S3SeTaW, nanosheet by r2SCAN => density of states within about 0.2 eV of the Fermi energy 0.414 states/eV per atom, mean 2D Young's modulus 123.9 N/m
C2TiV [No. 166], strained +3.38% in shear between [1-100] and [0001] by PBE => mean nearest-neighbor separation 2.074 Å, shortest Ti–neighbor distance in the first coordination shell 2.113 Å, longest center-to-vertex distance in the Ti coordination polyhedron 2.164 Å
G-phase Ge7Ni16Ti6, +3.6% equibiaxial strain in (110) by PBEsol => calculated Eg 0.00 eV
Al2Ga3InN6 [No. 156], -1.5% equibiaxial strain in (0001) by PBEsol => lattice parameter a 3.162 Å, c 15.86 Å, theoretical density 5.584 g/cm3, mean nearest-neighbor separation 1.927 Å, shortest N–neighbor distance in the first coordination shell 1.865 Å, longest center-to-vertex distance in the N coordination polyhedron 2.164 Å
B6InSb7 [No. 42] by PBE+D3(BJ) => calculated Eg 0.00 eV
rock-salt AsSc [No. 225] by MACE-MPA-0 (machine-learned potential) => volume 20.7 Å^3/atom; vs lab value: volume = 20.39 Å³/atom (diffraction)
ordered Hf2.5Zr0.5CN2 [No. 164] by MACE-MPA-0 (machine-learned potential) => C44 166.7 GPa
beta-Ga2O3 [No. 12] by PET-OMat-S (machine-learned potential) => volume 11.0 Å^3/atom; vs lab value: volume = 10.44 Å³/atom (273 K, diffraction)
wurtzite AlSb, uniaxial strain ∥ [0001]: -0.75% by PET-OMat-S (machine-learned potential) (remark: without LO-TO splitting) => highest optical phonon frequency at Γ 313 1/cm; vs lab value: unstrained AlSb (F-43m): highest zone-centre phonon = 319 cm⁻¹ (infrared reststrahlen reflectivity)
LiMn2O4Sc [No. 47] by PBE => net spin moment 0.00 μ_B/atom
HfZr3O8 [Amm2], +1.5% uniaxial strain along [100] by PBE => electron band mass 0.83 m_0
ordered MoSe1.25Te0.75 [No. 6], -1.5% equibiaxial strain in (001) by HSE06 => calculated minimum direct energy gap 1.288 eV
O2Si [No. 33], uniaxial strain ∥ [001]: +0.8% by PBEsol => lattice parameter a 5.088 Å, b-axis length 7.048 Å, c 5.079 Å, theoretical density 2.191 g/cm3, mean nearest-neighbor separation 1.618 Å, shortest O–neighbor distance in the first coordination shell 1.618 Å; vs lab value: unstrained O2Si (hexagonal quartz-like): density = 2.65 g/cm³
As2MnNiS6 [No. 5] by LDA => largest single-site spin moment (m_max) 1.337 Bohr magnetons
W3NbS8 [P-6m2] by AM05 => calculated Eg 0.00 eV
GeS4Sb2, nanosheet by LDA (remark: without LO-TO splitting) => highest optical phonon frequency at Γ 296 1/cm